Simulation summary

NiRuAl [P3m1] (on the lattice of NiCuAl) was studied in DFT (PBE), where its calculated band gap equals 0.00 eV.
BV2 [P-3m1] was studied in PET-OMAD-S (machine-learned potential), where its bulk modulus equals 191 GPa.
Within DFT (PBEsol), ScB₃N₄ [P-43m] is found to have an energy of formation of -0.79 eV/atom.
ScInN₂ [P-4m2] (uniaxial [001] strain of +1.2%) was studied in GW (G0W0 from PBEsol), where its calculated band gap equals 2.09 eV.
Within r2SCAN meta-GGA, B11 TiCu (6 GPa) is found to have a resistivity times mean free path, ρλ (in the basal plane) of 9.336 10⁻¹⁶ Ω m² and a resistivity times mean free path, ρλ (along c) of 15.05 10⁻¹⁶ Ω m².
fcc Pb (4 GPa) was studied in PET-OMAD-S (machine-learned potential), where its longitudinal speed of sound in a polycrystal equals 2.469 km/s, its transverse speed of sound in a polycrystal equals 0.961 km/s and its elastic Debye temperature equals 107.2 K. Experiment gives Pb (Fm-3m) at ambient pressure a longitudinal speed of sound of 2160 m/s (rolled), a transverse speed of sound of 0.7 km/s (isotropic) and a Debye temperature of 105 K (0 K, from elastic constants).
Within DFT (PBEsol), TaNbC₂ [P4/nmm] ((2,2) superlattice) is found to have a resistivity from phonons at 300 K (in the basal plane) of 16.95 μΩ cm, a resistivity from phonons at 300 K (along c) of 19.64 μΩ cm, an electron-phonon coupling constant λ of 0.814 and an electrons' mean free path at 300 K of 4.234 nm.
hcp Sc [P6₃/mmc] was studied in r2SCAN meta-GGA, where its phonon-limited resistivity at 300 K equals 57.0 μΩ cm. Measurements on Sc (P63/mmc) find a resistivity of 61 μΩ cm (hexagonal close packed, 293 K).
antifluorite Rb₂S (uniaxial [001] strain of +0.75%) was studied in PW91 (remark: doubtful), where its hole mass (harmonic mean over directions) equals 2.748 m_e.
Within PET-OMAD-S (machine-learned potential), W [Im-3m] is found to have a shear modulus (Hill average) of 118.9 GPa, a Young's modulus (Hill average) of 314.4 GPa, an elastic constant C11 of 439.1 GPa, an elastic constant C12 of 222.5 GPa, an elastic constant C44 of 126.5 GPa and a Poisson's ratio (Hill average) of 0.322. As measured, W (Im-3m) has a shear modulus of 160.6 GPa (293 K), a Young's modulus of 411 GPa (isotropic), a C11 of 501 GPa (bcc), a C12 of 203 GPa (bcc, single crystal), a C44 of 151 GPa (bcc, single crystal, 298 K) and a Poisson's ratio of 0.29 (soft).
Within PET-OMat-S (machine-learned potential), Ti [P6/mmm] (8 GPa) is found to have a volume of 16.0 Å³/atom. Measurements on Ti (P63/mmc) at ambient pressure find a volume of 17.66 Å³/atom (diffraction).
Na₂Te [Fm-3m] was studied in DFT (PBE), where its mean electron mass equals 0.21 m_e.